Simulation summary

When SrGaSiH in P3m1 (same cell size and shape as BaGaSiH) is calculated with HSE06@PBE, the theoretical direct band gap is 1.518 eV. We ran LDA on GaBP2 in P-4m2 (biaxially strained by -1.5% in the (001) plane) (remark: doubtful: the gap is so narrow that the bands may be crossed or inverted) and found that its theoretical direct band gap is 0.704 eV. When Janus SnSSe in P3m1 (+3% biaxial strain in the (0001) plane) is calculated with GW (G₀W₀@PBE), the theoretical direct band gap is 0.936 eV. We ran revPBE+D3(BJ) on zinc-blende AlAs (uniaxial [110] strain of +3%, laterally clamped) and found that its theoretical direct band gap is 1.760 eV. When unstrained AlAs (F-43m) is measured, the smallest direct gap is 3.02 eV (at room temperature). When cubic InP in F-43m (uniaxial [110] strain of -1.2%) is calculated with PBEsol, the theoretical direct band gap is 0.520 eV. In the lab, unstrained InP (zincblende, F-43m) shows a band gap of 1.34 eV (300 K, direct).